Q: What does DFT-PBEsol give for RuCoSi2Sb2 (space group R3m)?
A: The electronic density of states near the Fermi level (within about 0.2 eV) is 0.315 states/eV per atom.

Q: What does PBE+U give for Co1 F5 Li2 (space group C2/c)?
A: The formation energy per atom is -2.73 eV/atom.

Q: What does DFT-PBE give for Pt1 W1 (space group P4/mmm) (-4.5% uniaxial strain along [110])?
A: The mean lateral strain ε_lat is 1.933 %.

Q: What does MS2 give for Ag1 La1 O2 (space group R-3m) (on the lattice of LuAgO2)?
A: The calculated minimum direct band gap is 2.495 eV.

Task: estimate the PET-MAD-S 1.6 (machine-learned potential) result for In2 S1 Te1 (space group Fmmm).
Answer: formation energy per atom -0.47 eV/atom

Task: estimate the DFT-PBEsol result for Ta3Nb3V2N8 (space group P3m1) (-2.4% biaxial strain in the (0001) plane).
Answer: cell parameter a 2.820 angstrom, unit-cell parameter c 22.64 angstrom, calculated density 11.03 g/cm³, ⟨dNN⟩ 2.143 angstrom, shortest N nearest-neighbour distance 2.074 angstrom and maximum first-shell N–neighbour separation r_max 2.188 angstrom

Task: estimate the DFT-PBEsol result for Al2 Ga1 N4 Y1 (space group C2/m) (on the lattice of YScAl2N4).
Answer: ⟨dNN⟩ 2.067 angstrom and average nearest-neighbor distance at the 6-coordinate Ga site 2.203 angstrom

Q: What does GW (G0W0@PBE) give for yttrium tantalate (space group P-4m2) (at 3 GPa)?
A: The calculated minimum direct band gap is 4.117 eV.
Experiment gives YTaO4 (C2/c) at ambient pressure a band gap of 5.0 eV (transmittance).

Q: What does WC give for A-lanthanum oxide (-1% biaxial strain in the (0001) plane)?
A: The calculated minimum direct band gap is 3.844 eV.
In experiments on La2O3 (C-form, Ia-3), the optical gap is 5.6 eV (film, onset of strong absorption, UV absorption edge).

Q: What does DFT-PBE give for As3 Ga5 In1 P3 (space group P3m1)?
A: The bulk modulus is 65 GPa.

Task: estimate the PBE0 result for cubic perovskite yttrium orthoaluminate (space group Pm-3m).
Answer: calculated electronic band gap 5.10 eV

Q: What does DFT-PBEsol give for Mn3 Ni2 Si1 (space group Fd-3m) (+0.5% biaxial strain in the (001) plane)?
A: The magnetic moment per atom is 1.80 μ_B/atom.

Task: estimate the optB88-vdW result for Al1 H1 Pb1 Si1 (space group P3m1).
Answer: lowest Γ-point phonon frequency excluding acoustic modes (imaginary reported as negative) -35.63 1/cm

Task: estimate the SevenNet-0 (machine-learned potential) result for Mn1 Sb2 V1 (space group P-3m1).
Answer: lowest Γ-point phonon frequency excluding acoustic modes (imaginary reported as negative) 105.5 1/cm

Q: What does DFT-PBE give for Ta3TiC4 (space group Pmmm) (+3% uniaxial strain along [010])?
A: The cell parameter a is 3.132 angstrom, the b is 4.586 angstrom, the unit-cell parameter c is 6.260 angstrom, the calculated density is 11.80 g/cm³, the ⟨dNN⟩ is 2.206 angstrom and the shortest C nearest-neighbour distance is 2.199 angstrom.

Task: estimate the PET-OMAD-S (machine-learned potential) result for Ge3 N8 Si3 (space group Imm2) (+1% biaxial strain in the (001) plane).
Answer: strain-induced change in total energy 2.857 meV atom⁻¹ and ⟨σ∥⟩ (tension positive) 4.908 GPa

Task: estimate the DFT-r2SCAN result for K2 Mn1 O7 V2 (space group P-42_1m).
Answer: maximum local spin moment 4.430 μB

Q: What does DFT-PBE give for Mo5MnRu10B4 (space group P4/m)?
A: The magnetic moment per atom is 0.20 μ_B/atom.

Q: What does rev-vdW-DF2 give for Bi4 Ge1 Te7 (space group P-3m1) (+4.5% shear strain between [1-100] and [0001])?
A: The strain-induced change in total energy is 6.852 meV atom⁻¹ and the shear stress component is 1.490 GPa.

Q: What does DFT (LDA) give for lutetium oxychloride (space group P4/nmm) (on the lattice of LaOCl)?
A: The lowest Γ-point phonon frequency excluding acoustic modes (imaginary reported as negative) is -61.83 1/cm, the direction-averaged optical dielectric constant is 4.330, the directionally averaged long-wavelength refractive index is 2.081 and the extraordinary minus ordinary refractive index is -0.092.

Task: estimate the PBE+D3(BJ) result for MgCd3Zn2S6 (space group P3m1) (-0.75% uniaxial strain along [1-100]).
Answer: calculated minimum direct band gap 1.509 eV

Task: estimate the DFT-PBE result for Ba1 Pt1 Sn1 (space group P-6m2).
Answer: electronic density of states near the Fermi level (within about 0.2 eV) 0.872 states/eV per atom

Q: What does DFT-r2SCAN give for Sr2ScTaO6 (space group P4/mmm)?
A: The atomic volume is 13.4 Å^3/atom.

Task: estimate the DFT-r2SCAN result for Mn4 O3 S3 (space group R32) (+3% biaxial strain in the (0001) plane, other dimensions held).
Answer: maximum local spin moment 4.376 μB